DFT results

MS2 run on zinc-blende gallium arsenide (space group No. 216), (111)-plane biaxial strain: +3% finished: calculated smallest direct gap = 0.403 eV [observed: unstrained GaAs (F-43m): band gap = 1.43 eV (bulk)]
PBEsol run on AlGaPSb (space group No. 156) (remark: without LO-TO splitting) finished: top optical phonon = 379 cm⁻¹
LAK run on magnesium oxide (space group No. 225), (111)-plane biaxial strain: -2.4% finished: volume = 8.9 Å³ per atom [observed: unstrained MgO (Fm-3m): volume = 9.34 Å³/atom (diffraction)]
PBEsol run on TaVGe (space group P3m1) finished: resistivity times mean free path, ρλ (along c) = 15.66 10⁻¹⁶ Ω m²
GW (G₀W₀@PBE) run on tetragonal BaO2 (space group I4/mmm), +1.5% shear strain between [110] and [001] finished: calculated band gap = 3.93 eV
PBEsol run on NbHf2CN2 (space group No. 156) finished: density of states within about 0.2 eV of the Fermi level = 0.292 states/eV per atom, shear modulus (Hill average) = 183.3 GPa, Young's modulus (Hill average) = 452.2 GPa, elastic constant C11 = 515.5 GPa, elastic constant C12 = 143.5 GPa, elastic constant C13 = 187.2 GPa
PBEsol run on ordered Ga0.5In0.5P (space group No. 156) finished: volume = 22.7 Å³ per atom
PBEsol run on bcc barium finished: lattice constant a = 4.878 Å, density = 3.929 g/cm³, mean distance to the nearest neighbour = 4.225 Å, shortest distance from Ba to its first shell of neighbours = 4.225 Å, longest distance from Ba to its first shell of neighbours = 4.225 Å [observed: a = 5.025 Å (293 K), density = 3.6 g/cm³ (bcc)]
GFN1-xTB (tight binding) run on wurtzite indium nitride (space group No. 186), +2.4% equibiaxial strain in (0001), other strain components zero finished: energy relative to the unstrained cell = 10.35 meV/atom, mean in-plane stress, positive in tension = 3.751 GPa
PBEsol run on zinc-blende aluminum phosphide (space group No. 216), (001)-plane biaxial strain: -1% finished: lowest optical phonon at the zone centre (negative if imaginary) = 437.9 cm⁻¹, mean lattice thermal conductivity at 300 K = 86.30 W/(m K), lattice thermal conductivity across the c axis at 300 K = 86.15 W/(m K), lattice thermal conductivity along the c axis at 300 K = 86.61 W/(m K), mean lattice thermal conductivity at 300 K with a single isotope of each element = 86.30 W/(m K) [observed: unstrained AlP (F-43m): thermal conductivity = 0.9 W/(cm K) (300 K); unstrained AlP (cubic, F-43m): thermal conductivity = 92 W/(m K); unstrained AlP (sphalerite, F-43m): thermal conductivity = 92 W/(m K) (300 K)]
PBEsol run on TiSi2C3 (space group No. 119), (001)-plane biaxial strain: +1% (remark: without LO-TO splitting) finished: top optical phonon = 809 cm⁻¹
PBEsol run on HfNb2CN2 (space group No. 139) finished: energy of formation = -1.20 eV per atom